Compound & Space group & Case & Functional & Remark & Result & expt. \\
\hline
tetragonal Cu1 Ni5 Sb1 Se2 & I-4m2 & - & r2SCAN & - & net spin moment 0.00 Bohr magnetons per atom & - \\
orthorhombic Cd1 F2 O1 Rb2 & Immm & - & r²SCAN+rVV10 & - & E_form -2.18 eV/atom & - \\
rhombohedral Au2 Ir2 Te5 & R3m & - & r²SCAN+rVV10 & - & calculated Eg 0.00 eV & - \\
VFe2B4 & Immm & (010) surface & r2SCAN & - & specific surface energy 2.38 J m-2 & - \\
monoclinic O4 Ru1 Zr1 & P2/m & - & r2SCAN & - & volume 11.6 Å³/atom & - \\
rhombohedral Al1 Co1 O3 & R-3 & - & r2SCAN & - & net spin moment 0.00 Bohr magnetons per atom & - \\
triclinic Ag1 F24 Hg6 In1 O4 Si4 & P1 & - & r2SCAN & - & volume 12.1 Å³/atom & - \\
Y2ScSi2 & P4/mbm & - & r2SCAN & - & calculated Eg 0.00 eV & - \\
rhombohedral Ag1 F4 Tl1 & R-3m & - & r2SCAN & - & r2SCAN electronic dielectric constant 4.03 & - \\
cubic calcium disulfide & Pa-3 & - & r2SCAN & - & E_form -1.55 eV/atom & - \\
rhombohedral H2 Ni6 O7 & R-3m & - & r²SCAN+U+rVV10 & - & volume 8.5 Å³/atom & - \\
triclinic Al3 Se6 Y1 & P1 & - & r²SCAN+rVV10 & - & E_form -1.27 eV/atom & - \\
rhombohedral Mo1 O6 Y1 Zn2 & R-3m & - & r2SCAN & the magnetic order is undecided & net spin moment 0.10 Bohr magnetons per atom & - \\
triclinic Ge1 Si7 Ti4 & P-1 & - & r2SCAN & - & volume 14.4 Å³/atom & - \\
CaTe & P63/mmc & - & the RPA on formation and cohesion (on r²SCAN's orbitals) & - & formation energy from exact exchange plus RPA correlation (EXX+RPA) -1.85 eV/atom; RPA atomization energy per atom 3.74 eV/atom & CaTe (Fm-3m): cohesive energy 662 kJ/mol (heats of formation); CaTe (NaCl type, Fm-3m): formation enthalpy -65 kcal/mol (298 K) \\
triclinic F1 O4 Sr2 V1 & P-1 & - & r²SCAN+rVV10 & - & E_form -3.36 eV/atom & - \\
hexagonal As2 Bi1 Mn4 & P6_3/mmc & - & r2SCAN & - & calculated Eg 0.00 eV & - \\
Mg3MoN4 & P1 & - & r2SCAN & - & elastic shear modulus 112 GPa; Young modulus 271 GPa & - \\
triclinic Bi1 In1 Se5 W1 & P-1 & - & r²SCAN+rVV10 & - & volume 25.2 Å³/atom & - \\
orthorhombic Ba1 In2 Se5 Sr1 & Cmc2_1 & - & r2SCAN & - & volume 28.8 Å³/atom & - \\
rhombohedral Co9 Nb1 Ta2 & R-3m & - & r²SCAN+DMFT at 600 K with a fixed double counting & - & percentage of magnetic-ion-derived states at the poorer edge of the DMFT gap Eg, reported as 0 if Eg is zero or set by a wide band 0.00 % & - \\
monoclinic magnesium metasilicate & Cc & - & r2SCAN & - & volume 13.5 Å³/atom & MgSiO3 (Pbca): volume 10.41 Å³/atom (diffraction) \\
orthorhombic Ba5 O13 Tc2 Ti2 & Cmcm & (010) surface & r2SCAN & - & ionisation energy 1.82 eV & - \\
Rh40Be19Si21 & I4/m & - & r2SCAN & - & bulk modulus K 255 GPa & - \\
B1 cobalt monocarbide & - & - & r²SCAN+rVV10 & - & largest site-resolved magnetic moment 0.35 Bohr magnetons; magnetisation μ0M 0.33 T; spin polarization ratio at the Fermi energy (absolute value) 31 %; lowest energy among non-FM spin configurations, referenced to FM 6.4 meV per magnetic atom & - \\
CaAs2O6 & P-31m & - & r²SCAN+rVV10 & - & net spin moment 0.00 Bohr magnetons per atom & - \\
triclinic S17 Se13 W9 & P1 & - & r²SCAN+rVV10 & - & elastic shear modulus 17 GPa; Young modulus 44 GPa & - \\
tetragonal Ba8 Cr2 Mg1 O24 Ru4 Ti1 & P4/mmm & - & r2SCAN & - & stabilisation energy of the lowest-energy order found (collinear or non-collinear) with respect to the candidate's own magnetic order 2.2 meV per magnetic atom; non-collinear energy gain ΔE at fixed cell and atomic positions 2.1 meV per magnetic atom; ∠(Si, Sj) for the closest spins that are neither parallel nor antiparallel 151 deg; noncollinear (NCL) energy gain ΔE vs. the lowest collinear (CL) state 2.2 meV per magnetic atom; E(lowest coplanar or collinear) − E(noncoplanar) 0.0 meV per magnetic atom; energy of the FM state above the lowest magnetic order (collinear or noncollinear) 197 meV per magnetic atom & - \\
triclinic Ag1 Mn1 O8 Se2 & P-1 & - & HSE06 & - & E (HSE06) 45 GPa; elastic shear modulus 17.9 GPa; HSE06 bulk modulus 31 GPa; polycrystalline Poisson's ratio 0.261 & - \\
orthorhombic Li5 Mg1 Sb1 Te2 & Imm2 & - & r²SCAN+rVV10 & - & calculated Eg 2.08 eV & - \\
monoclinic manganese sesquioxide & C2/c & - & r²SCAN+U & - & E_form -1.98 eV/atom & Mn2O3 (bixbyite, Ia-3): formation enthalpy -959 kJ/mol (298 K) \\
orthorhombic Co1 Sb1 Te1 & Pmn2_1 & - & r2SCAN & - & net spin moment 0.00 Bohr magnetons per atom & - \\